First-principles data

Within r2SCAN meta-GGA, WReOs2B2 (P3m1) is found to have a formation energy of -0.18 eV/atom.
TaNi (Pm-3m, no. 221) was studied in r2SCAN meta-GGA, where its shear modulus G equals 33 GPa and its Young's modulus equals 94 GPa.
Within r2SCAN+rVV10, LuAcCl6 (C2, no. 5) is found to have a volume of 32.0 Å^3/atom.
Within r2SCAN meta-GGA, Pa3P4 (I-43d, no. 220) is found to have a volumetric mass density of 9.52 g/cm^3, an atomisation energy per atom of 6.03 eV/atom and a DOS at E_F of 1.369 per eV per atom.
Within r2SCAN+U, Li2NiAlO4 (Imma) is found to have a maximum local moment m_max of 1.41 Bohr magnetons, a magnetization of 0.28 T, an absolute value of the spin polarization at E_F of 23 % and an energy change from FM to the most stable non-FM ordering of 56.7 meV per magnetic atom.
Within DFT (PBE), Ni2Pd5Pt5Si6 (Amm2, no. 38) is found to have a computed bandgap energy of 0.00 eV.
Sm7Hg6Si2 (Cmmm, no. 65) was studied in the Hubbard-I limit (on PBEsol, with multiplets scaled to measurement), where its energy of the unoccupied 4f level above the Fermi level equals 0.55 eV and its Hubbard-I lanthanide valency equals 3.
Within r2SCAN meta-GGA, CsRbSr2F6 (R3, no. 146) is found to have a volumetric mass density of 3.72 g/cm^3, an energy above the convex hull of competing phases of 68 meV per atom and an atomisation energy per atom of 4.65 eV/atom.